Computed values

[HSE06] Zr4CN (I-4m2): density of states within about 0.2 eV of the Fermi energy = 0.337 states/eV per atom
[PET-OMat-S (machine-learned potential)] Y2ScZn (P4mm): atomic volume = 25.8 Å³ per atom
[BEEF-vdW] Br2CdF2Rb2 (I4/mmm, no. 139), on the lattice of Rb2CdF2Cl2: computed lowest direct band-gap energy E_dir = 3.271 eV
[HSE06] AgAlS2 (R-3m, no. 166): computed Eg = 2.65 eV [lab value: AgAlS2 (I-42d): band gap = 3.13 eV (single crystal, room-temperature gap)]
[PET-OMat-S (machine-learned potential)] ordered Mg0.5Zn0.5O (P4/mmm, no. 123), at 5 GPa: atomic volume = 9.6 Å³ per atom
[r2SCAN+D3(BJ)-ATM] β-AlLi: atomic volume = 15.6 Å³ per atom
[vdW-DF2] Hf4N4At3Br (Fmm2): electron band mass = 0.48 m_0
[HISS] BiCl6K2Li (R3, no. 146): atomic volume = 27.8 Å³ per atom
[r2SCAN] Ge4Si3Sn5 (P3m1, no. 156): lowest Γ-point phonon frequency excluding acoustic modes (imaginary reported as negative) = 29.78 cm⁻¹
[r2SCAN] ZrWO4 (Pc) (remark: doubtful: two programs disagree under PBEsol): average W-site bond length (7 nearest neighbors) = 2.076 Å
[MACE-MPA-0+D3(BJ) (machine-learned potential)] Sr3BaS4 (P4/mmm) (remark: without LO-TO splitting): highest optical phonon frequency at Γ = 250 cm⁻¹
[r2SCAN] Si2GeO6 (Cc): density ρ = 3.205 g/cm³, mean nearest-neighbour distance = 1.630 Å, cell parameter a = 13.93 Å, b lattice parameter = 4.906 Å, cell parameter along the c axis = 8.710 Å, β (conventional cell) = 128.5 degrees
[MS0] AlBiIn2P2 (P-3m1, no. 164): density of states within about 0.2 eV of the Fermi energy = 0.332 states/eV per atom
[PBEsol] BeLiP (R-3m, no. 166): atomic volume = 13.1 Å³ per atom [lab value: BeLiP (P4/nmm): volume = 13.15 Å³/atom (diffraction)]
[vdW-DF-cx] Mg3Sr (Fm-3m, no. 225): computed Eg = 0.00 eV
[LDA] AsF6InV (P3, no. 143), on the lattice of VInSbF6: largest local magnetic moment (spin contribution) = 2.988 μB
[r2SCAN] AgBaIn2Zn (I4mm, no. 107) (remark: without LO-TO splitting): highest optical phonon frequency at Γ = 143 cm⁻¹
[LDA] Nb3Al5As (C2): atomic volume = 16.0 Å³ per atom
[WC] vuorelainenite (MnO4V2), on the lattice of ZnV2O4: net spin moment = 1.22 μ_B/atom [lab value: unstrained MnO4V2 (spinel, Fd-3m): saturation moment per atom = 0.293 μB]
[PBEsol] HgPb3SeTe3 (Amm2, no. 38): lowest Γ-point phonon frequency excluding acoustic modes (imaginary reported as negative) = 25.18 cm⁻¹
[r2SCAN] CaCd2P2 (P-3m1, no. 164): atomic volume = 22.5 Å³ per atom [lab value: volume = 22.28 Å³/atom (diffraction)]
[HLE17] α-AgGaO2 (R-3m), at 5 GPa: computed Eg = 1.54 eV [lab value: AgGaO2 (R-3m) at ambient pressure: optical gap = 2.38 eV (optical onset)]
[PBEsol] ordered AlP0.2As0.2Sb0.6 (Imm2, no. 44), at 1 GPa: atomic volume = 25.5 Å³ per atom
[PBEsol] AuCa2P (Fm-3m, no. 225): isotropic Poisson ratio (VRH) = 0.256, aggregate compressional wave velocity VP = 4.291 km s⁻¹, transverse sound velocity vt of the polycrystalline aggregate = 2.457 km s⁻¹, ΘD (elastic) = 290.8 K
[PBEsol+D3(BJ)] AgInP2SSe5 (P1, no. 1): atomic volume = 22.1 Å³ per atom
[r2SCAN] Al2O3 (P63/mmc): atomic volume = 9.0 Å³ per atom [lab value: Al2O3 (R-3c): volume = 8.50 Å³/atom (diffraction)]
[r2SCAN] Ru3Al5 (P2/m): atomic volume = 15.4 Å³ per atom
[r2SCAN] Rb2CrF4 (I4/mmm) (remark: doubtful: two programs disagree under PBEsol): largest local magnetic moment (spin contribution) = 3.346 μB
[LDA] AlAsBiP (P-4m2, no. 115): density of states within about 0.2 eV of the Fermi energy = 0.218 states/eV per atom
[LDA] Cd5S4Se2Zn (Pmm2, no. 25): directionally averaged hole effective mass (harmonic mean) = 0.221 m_0
[PBEsol] CrH5K2 (P4/mmm, no. 123) (remark: not the ground state): G_Hill = 15.15 GPa, E_Hill = 36.96 GPa, elastic tensor component C11 = 43.18 GPa, elastic tensor component C12 = 4.12 GPa, elastic tensor component C13 = 9.12 GPa, elastic tensor component C33 = 75.31 GPa
[PET-OMAD-S (machine-learned potential)] ordered Cd0.5Hg0.5S0.5Te0.5 (Cm, no. 8): E_form = -0.30 eV atom⁻¹